crystal  symmetry  system  functional  remark  formation energy [eV/atom]  observed
KCsCAs₂  Cm, #8  3/3 superlattice  PBEsol  -  0.06  -
TaPtSe3Te  P3m1  -  r2SCAN+D3(BJ)  -  -0.53  -
CdSSe₂  C2/m, #12  -  HSE06  doubtful: it includes the strain energy of another functional's geometry  -0.01  -
CeKCsI₅Br  Cm, #8  1/1 superlattice  PBEsol  -  -1.58  -
Ta8MnFeP2  P422  1 + 1 superlattice  MACE-MPA-0 (machine-learned potential)  -  -0.41  -
CaBaSi₄  P6/mmm, #191  2/2 superlattice  PBEsol  -  -0.38  -
Ti₂HfN  Cmc2₁, #36  -  vdW-DF-C09  doubtful: it includes the strain energy of another functional's geometry  -1.17  -
Cr₂As  Fm-3m, #225  -  r²SCAN  not the ground state; doubtful  0.09  -
HfInN2  P4/nmm  4 + 4 superlattice  r²SCAN  -  -0.87  -
Cu2InGaO4  R-3m  1 + 1 superlattice  vdW-DF2  doubtful: it includes the strain energy of another functional's geometry  -1.36  -
Rh₂MoTa  P4/mmm, #123  1/1 superlattice  SevenNet-l3i5 (machine-learned potential)  -  -0.27  -
NiCo₂Ru₃  P3m1, #156  -  MS0  doubtful: it includes the strain energy of another functional's geometry  0.08  -
AuCsSe₂  P4/mbm, #127  -  r2SCAN+D4  doubtful: it includes the strain energy of another functional's geometry  -0.70  -
CrCuTe₂  R-3m, #166  -  r²SCAN  -  -0.17  -
Pt3Al  Pm-3m  -  RPA@r2SCAN  -  -0.71  Pt3Al (P4/mbm): formation enthalpy -280 kJ/mol (quoted from the de Boer 1988 and Pretorius 1991 compilations)
Co4Rh  I4/m  -  PET-OMat-S (machine-learned potential)  -  0.04  -